DFT results

| crystal | symmetry | observed | functional | remark | result |
|---|---|---|---|---|---|
| half-Heusler RuNbSb | - | - | DFT-r2SCAN | - | theoretical least direct gap 1.77 eV |
| BaLaMnH6 | F-43m | - | DFT-HSE06 | - | theoretical least direct gap 2.06 eV |
| 2H-silicon carbide | No. 186 | SiC (3C, F-43m): smallest direct gap 6.0 eV (298 K) | DFT-HSE06 | - | theoretical least direct gap 5.06 eV |
| Zr₃N₃Br₂Cl | No. 12 | - | DFT-HSE06 | - | theoretical least direct gap 2.46 eV |
| AlPrH₆ | No. 166 | - | DFT-HSE06 | 4f levels left out | theoretical least direct gap 3.86 eV |
| monoclinic gallium telluride | - | band gap 1.66 eV (layered, 300 K) | DFT-HSE06 | - | theoretical least direct gap 1.70 eV |
| CsAuBr₄O₁₂ | No. 5 | - | DFT-HSE06 | - | theoretical least direct gap 3.85 eV |
| TaMg₂Ag₃O₆ | No. 12 | - | DFT-HSE06 | - | theoretical least direct gap 2.93 eV |
| BiSrSbO₆ | No. 149 | - | DFT-HSE06 | - | theoretical least direct gap 3.49 eV |
| Na2NiH6 | Fm-3m | - | DFT-HSE06 | - | theoretical least direct gap 4.89 eV |
| BiCsO₂ | No. 15 | - | DFT-r2SCAN | - | theoretical least direct gap 2.75 eV |
| α-dysprosium(III) sulfide | - | band gap 1.77 eV (orthorhombic) | DFT-HSE06 | 4f levels left out | theoretical least direct gap 1.34 eV |
| LaScO₃ (lanthanum scandate) | No. 74 | LaScO3 (Pnma): band gap 6.0 eV (onset of optical conductivity) | DFT-HSE06 | - | theoretical least direct gap 5.57 eV |
| HfPbF₈ | No. 119 | - | DFT-HSE06 | - | theoretical least direct gap 4.47 eV |
| Zn2ScO2N | Cmcm | - | HSE06+D3 | - | theoretical least direct gap 2.94 eV; density 5.26 g/cm³; energy above competing phases 122 meV/atom |
| UAcYO₆ | No. 156 | - | DFT-r2SCAN | - | theoretical least direct gap 1.90 eV |